formula & symmetry & system & method & remark & highest zone-center phonon [cm-1] & observed \\
\hline
In5Ga2P7 & R3m & - & PBEsol & without LO-TO splitting & 363 & - \\
rhombohedral AuSrBaGe & R3m & - & PBEsol & without LO-TO splitting & 169 & - \\
orthorhombic Co$_2$WTa$_3$ & Fmm2 & (001) biaxial strain, ε = -0.75% & EAM (force field) & without LO-TO splitting & 324 & - \\
cubic RhW$_2$ & Fd$\bar{3}$m & same cell size and shape as Cr$_2$Rh & HISS & without LO-TO splitting & 454 & - \\
delafossite LaCuO2 & R-3m & +3% uniaxial strain along [11-20] & PBEsol & without LO-TO splitting & 646 & unstrained LaCuO2 (3-layer polytype, R-3m): highest zone-centre phonon = 652 cm⁻¹ (powder, Raman) \\
Cs2PbBr4 & C2/m & +2% biaxial strain in the (010) plane & PBEsol & without LO-TO splitting & 121 & - \\
Ba4Cu & Pm-3m & - & HSE06 & without LO-TO splitting & 107 & - \\
In3Ga2AlAs6 & P3m1 & - & PET-MAD-S 1.6 (machine-learned potential) & without LO-TO splitting & 368 & - \\
trigonal GaBP$_2$ & P3m1 & ε_[1$\bar{1}$00] = -1%, uniaxial & PBEsol & without LO-TO splitting & 707 & - \\
trigonal Ge$_4$SiC$_3$ & P3m1 & - & GFN1-xTB (tight binding) & without LO-TO splitting & 1045 & - \\
trigonal BaMg$_2$SbBi & P3m1 & - & PBEsol & without LO-TO splitting & 232 & - \\
trigonal MoNbTa$_4$C$_3$ & P3m1 & - & MACE-MPA-0 (machine-learned potential) & without LO-TO splitting & 586 & - \\
rhombohedral ordered CdS$_{0.6}$Se$_{0.4}$ & R3m & - & PBEsol & without LO-TO splitting & 290 & - \\
tetragonal CdCaK$_2$Sb$_2$ & P$\bar{4}$m2 & under uniaxial strain of +2.4% in the [100] direction, other dimensions fixed & PBEsol & without LO-TO splitting & 206 & - \\
MoNiAu2 & P4mm & - & PBEsol & without LO-TO splitting & 256 & - \\
B2 PdCu & Pm-3m & - & PET-OMAD-S (machine-learned potential) & without LO-TO splitting & 220 & - \\
Rb2NaInI4 & P2/m & - & r2SCAN & without LO-TO splitting & 112 & - \\
tetragonal RhPtB$_2$ & I$\bar{4}$m2 & P = 4.5 GPa & PET-MAD-S 1.6 (machine-learned potential) & without LO-TO splitting & 890 & - \\
tetragonal CuNiZrSi$_2$ & I$\bar{4}$m2 & ε_[100] = -2.4%, uniaxial & SevenNet-l3i5 (machine-learned potential) & without LO-TO splitting & 496 & - \\
tetragonal AlP & P4$_2$/mnm & - & r2SCAN & without LO-TO splitting & 467 & - \\
Mg5SSe4 & I4/mmm & +0.75% biaxial strain in the (001) plane & r2SCAN & without LO-TO splitting & 331 & - \\
orthorhombic Pt$_4$MoZr & Pmmm & - & PET-MAD-S 1.6 (machine-learned potential) & without LO-TO splitting & 200 & - \\
diamond (C) & - & [110], [001] shear strain component = +4.5% & PBEsol & without LO-TO splitting & 1364 & unstrained C (diamond, Fd-3m): highest zone-centre phonon = 1332 cm⁻¹ (single crystal, T2g, Raman) \\
tetragonal Au$_2$Cs$_3$Br & P4/mmm & - & r2SCAN & without LO-TO splitting & 90 & - \\
tetragonal ordered Cs$_{0.5}$Rb$_{0.5}$BrF & I4mm & P = 2 GPa & PBEsol & without LO-TO splitting & 306 & - \\
tetragonal Zr$_2$Sc & I4/mmm & - & vdW-DF2 & without LO-TO splitting & 150 & - \\
tetragonal ZnMg$_2$Se$_2$Te & I$\bar{4}$m2 & - & PBEsol & without LO-TO splitting & 317 & - \\
monoclinic In$_3$AlNP$_3$ & Cm & [100], [010] shear strain component = +2.4% & r2SCAN & without LO-TO splitting & 661 & - \\
tetragonal CoMo & P4/mmm & - & optB88-vdW & without LO-TO splitting & 225 & - \\
MgBe2ZnS4 & P-42m & +2% biaxial strain in the (001) plane, other dimensions held & SevenNet-0 (machine-learned potential) & without LO-TO splitting & 519 & - \\
Au5AgZn & P4/mmm & - & PBEsol & without LO-TO splitting & 215 & - \\
rhombohedral ordered In$_{0.25}$Ga$_{0.75}$P$_{0.25}$As$_{0.75}$ & R3m & ε_[1$\bar{1}$00] = +2%, uniaxial & r2SCAN & without LO-TO splitting & 333 & - \\